We ran rev-vdW-DF2 on In2 Li2 Se6 Si1 (Cc, no. 9) and found that its formation energy from the elements is -0.7 eV/atom.
We ran optB88-vdW on NaBH4 (P42/nmc) and found that its formation energy from the elements is -0.4 eV/atom. Experiment gives NaBH4 (cubic, Fm-3m) a formation enthalpy of -183.3 kJ/mol, or -0.3166 eV/atom (298 K).
We ran BEEF-vdW on geversite (platinum diantimonide) and found that its formation energy from the elements is -0.4 eV/atom. Measurements on it find a formation enthalpy of -159.6 kJ/mol (powder, high-temperature direct synthesis calorimetry).
When tetragonal LaOCl (P4/nmm) is calculated with SCAN, the formation energy from the elements is -3.6 eV/atom. In experiments on LaOCl (P4/nmm), the formation enthalpy is -1014 kJ/mol (powder, average of published experimental values).